Ta2Si3C5 (P3m1); MACE-MPA-0 (machine-learned potential); volume: 11.9 Å³ per atom
Co$_{6}$TaTi (P4/mmm), +2% uniaxial strain parallel to [100]; PET-OMat-S (machine-learned potential); energy relative to the unstrained cell: 2.360 meV/atom; uniaxial stress, positive in tension: 3.232 GPa
La$_{2}$O$_{2}$Te (I4/mmm); PBE0; computed smallest direct gap: 3.793 eV
Au$_{3}$Sb$_{4}$Y$_{3}$ (I-43d), (001)-plane biaxial strain: +2.4%; PET-MAD-S 1.6 (machine-learned potential); energy relative to the unstrained cell: 10.88 meV/atom; mean in-plane stress, positive in tension: 2.918 GPa
AlGaN$_{3}$Y (Cm), [001]–[100] shear strain: +3%; HSE06@PBE; computed smallest direct gap: 3.757 eV
GeSe (Pnma), in the unit cell of GeS; optB88-vdW; mean electron mass: 0.19 electron masses
Co$_{9}$Ni$_{2}$Pt (P4/mmm), (001)-plane biaxial strain: +3%; PET-OMat-S (machine-learned potential); energy relative to the unstrained cell: 12.68 meV/atom; mean in-plane stress, positive in tension: 5.626 GPa
TaWCo4 (P-6m2); WC; density of states within about 0.4 eV of the Fermi level: 1.456 states/eV per atom
LaMn$_{2}$NbO$_{6}$ (Pc); PBE+U; lattice constant a: 5.533 Å; lattice constant b: 5.752 Å; lattice constant c: 9.765 Å; β of the conventional cell: 124.3 °
FeNiPt$_{2}$ (P4/mmm), (110)-plane biaxial strain: +2%; r2SCAN (remark: doubtful); mean Fermi velocity: 4.336 10⁵ m/s
Ni$_{5}$Pt (Pmmm), uniaxial strain ∥ [001]: -3%, transverse dimensions constant; PBE; mean distance to the nearest neighbour: 2.410 Å; shortest distance from Pt to its first shell of neighbours: 2.551 Å; longest distance from Pt to its first shell of neighbours: 2.600 Å
wurtzite CdTe; Stillinger-Weber (force field); volume: 34.0 Å³ per atom [experiment: CdTe (F-43m): volume 34.01 Å³/atom (diffraction)]
InBP2 (R3m), +1.2% biaxial strain in the (0001) plane; PBE; energy relative to the unstrained cell: 2.187 meV/atom; mean in-plane stress, positive in tension: 1.670 GPa
Co$_{4}$Fe (C2/m), +1% uniaxial strain parallel to [100]; optB88-vdW; net moment: 1.77 μB per atom [experiment: unstrained Fe0.2Co0.8 (alloy): saturation moment per atom 1.95 μB]
ordered Ba$_{0.5}$Sr$_{0.5}$ZrO$_{3}$ (P4/mmm), +1.6% uniaxial strain parallel to [100]; LAK; computed smallest direct gap: 4.217 eV
Ca$_{3}$CrMn$_{2}$O$_{8}$ (P2$_{1}$); PBE+U; volume: 12.1 Å³ per atom
cubic GaN; MACE-MPA-0 (machine-learned potential); volume: 11.7 Å³ per atom [experiment: GaN (P63mc): volume 11.52 Å³/atom (diffraction)]
ordered Mg$_{0.2}$Cd$_{0.4}$Zn$_{0.4}$S (R3m), at p = 6 GPa; mBJ; hole mass (harmonic mean over directions): 0.722 m_e
SrPbZr2O6 (Pmm2), -2.4% uniaxial strain along [010]; PBE (remark: doubtful: the result may have an error that comes from the set-up or the analysis); mean electron mass: 1.35 electron masses
AlGaO$_{3}$ (Cm), (001)-plane biaxial strain: +0.75%; PBEsol; lattice constant a: 12.16 Å; lattice constant b: 3.005 Å; lattice constant c: 5.700 Å; density: 4.755 g/cm³; mean distance to the nearest neighbour: 1.830 Å; shortest distance from O to its first shell of neighbours: 1.777 Å
ordered Na$_{0.5}$Li$_{0.5}$BO$_{2}$ (I-4), -1.2% uniaxial strain parallel to [110]; PBE; lattice constant c: 19.55 Å; density: 2.965 g/cm³; mean distance to the nearest neighbour: 1.653 Å; shortest distance from Li to its first shell of neighbours: 2.067 Å; longest distance from Li to its first shell of neighbours: 2.148 Å; mean transverse strain: 0.406 %
AlInO3 (R3c), at 15 GPa; LDA; computed band gap: 2.49 eV
ordered ScIn$_{0.5}$Ga$_{0.5}$Se$_{3}$ (R3), (0001)-plane biaxial strain: +3%; r2SCAN; volume: 25.0 Å³ per atom
Ni2GeSi (Pmc21), -1.2% biaxial strain in the (001) plane; PBEsol; density of states within about 0.2 eV of the Fermi level: 0.274 states/eV per atom; energy relative to the unstrained cell: 2.348 meV/atom; mean in-plane stress, positive in tension: -2.254 GPa